| Compound | Symmetry | Case | Theory | Remark | Result | experiment |
|---|---|---|---|---|---|---|
| zircon-type yttrium orthophosphate | - | - | GGA-PBEsol | - | calculated largest eigenvalue gap in the neighborhood of the Fermi level 5.965 eV; calculated energy gap between occupied and unoccupied states 5.965 eV | optical gap 8.55 eV (powder, 7 K, exciton peak in VUV luminescence excitation spectrum) |
| (010)-oriented monoclinic ZnNa2GeO4 surface | C2/m | film 6.1 angstroms in thickness | HSE06@PBE | - | CBM depth below vacuum 2.6 eV | - |
| rhombohedral Al4Ni3Co | R-3m | Co-site Mn (Mn_Co), 1 out of 4 | DFT-LDA | - | average DOS within approximately ±0.4 eV of the Fermi level 0.542 states/eV per atom | - |
| SiGe3S8 | C2 | neutral S vacancy (site 2 of 4), 24-atom cell | HSE06@PBE | - | calculated largest eigenvalue gap in the neighborhood of the Fermi level 2.463 eV; calculated energy gap between occupied and unoccupied states 2.463 eV | - |
| rhombohedral TaLaBa2O6 | R-3 | neutral vacant Ba site (Va_Ba), 30-atom cell, chemical potentials of the pure elements | GGA-PBE | - | E_f 8.0 eV | - |
| (100)-oriented monoclinic ordered Si0.5Ge0.5O2 surface | P21 | film 13.0 angstroms in thickness | GGA-PBE | doubtful: it includes the strain energy of another functional's geometry | surface energy 1.3 J m⁻² | - |
| monoclinic Al4In4As7Sb | Pm | As-site Se (Se_As) (site 6 of 7), 1 out of 14 | DFT-LDA | - | calculated energy gap between occupied and unoccupied states 0.000 eV | - |
| monoclinic In4TeSe2S | Pm | - | MACE-MPA-0+D3(BJ) (machine-learned potential) | - | bulk modulus B_0 23 GPa | - |
| GaAlSeS | - | 2D form | HSE | doubtful | CBM depth below vacuum 3.6 eV | - |
| monoclinic Al4GaYN6 | Cm | Al-site Pb (Pb_Al) (site 2 of 4), 1 out of 8 | GGA-PBE | - | a-axis length 17.27 Å; unit cell dimension b 3.294 Å; c-axis lattice parameter 5.307 Å; avg. dopant–NN distance (4 neighbors) 2.319 Å; atomic volume change ΔΩ/Ω_0 5.318 % | - |
| rhombohedral Zn3S2Se | R3 | Zn-site Al (Al_Zn) (site 4 of 4), 1 out of 12 | GGA-PBEsol | - | energy of substitution 1.1 eV | - |
| tetragonal SnZrTi2O8 | I-4 | - | GGA-PBEsol | - | calculated density 5.635 g/cm3; mean nearest-neighbour distance 1.895 Å; a-axis length 4.930 Å; c-axis lattice parameter 10.52 Å; average distance from Zr to its 8 nearest neighbors 2.198 Å; average distance from Sn to its 8 nearest neighbors 2.200 Å | - |
| W2NbS6 | - | 2D form | r²SCAN | - | electron work function 5.9 eV | - |
| scandium mononitride (ScN) | - | (001) slab, roughly 11 Å in thickness, outermost Sc sites occupied by Al | GGA-PBEsol | - | CBM depth below vacuum 5.2 eV | - |
| (11-20)-oriented hexagonal TiRbPBr2 surface | P-6m2 | film 6.3 angstroms in thickness | r²SCAN | - | calculated band gap 1.6 eV | - |
| Ta2W2TiC5 | I4/mmm | - | r²SCAN | - | calculated band gap 0.0 eV | - |
| (010)-oriented orthorhombic VTiO4 surface | Cmmm | film 9.9 angstroms in thickness | GGA-PBE | - | electron work function 5.4 eV | - |
| monoclinic Zr2AsP3S12 | Pm | - | GGA-PBEsol | doubtful: it includes the strain energy of another functional's geometry | ΔE_mix vs. P42/m ZrP2S6 and P42/m ZrAs2S6 1.303 meV per atom | - |
| Mo3ReS8 | Pm | - | PBE+D3(BJ) | - | atomic volume 17 Å^3/atom | - |
| Mn2ZnS3 | Immm | (001) surface, 5.3 Å film | PET-OMat-S (machine-learned potential) | not the ground state | surface energy 0.8 J m⁻² | - |
| monoclinic Nb3Zr2SiCN3 | Cm | - | GGA-PBEsol | - | formation energy per atom -0.9 eV/atom | - |
| tetragonal SnPbO2 | P4mm | 2D form, 4 ML | rev-vdW-DF2 | doubtful | electron work function 5.5 eV | - |
| (110)-oriented CsCl-type cesium auride surface | - | film 9.3 angstroms in thickness | GGA-PBEsol | doubtful: it includes the strain energy of another functional's geometry | surface energy 0.2 J m⁻² | - |
| (001)-oriented fcc platinum surface | - | film 15.9 angstroms in thickness | GGA-PBE | - | surface energy 1.9 J m⁻² | Pt (Fm-3m): mean surface energy 2.28 J/m² (polycrystal) |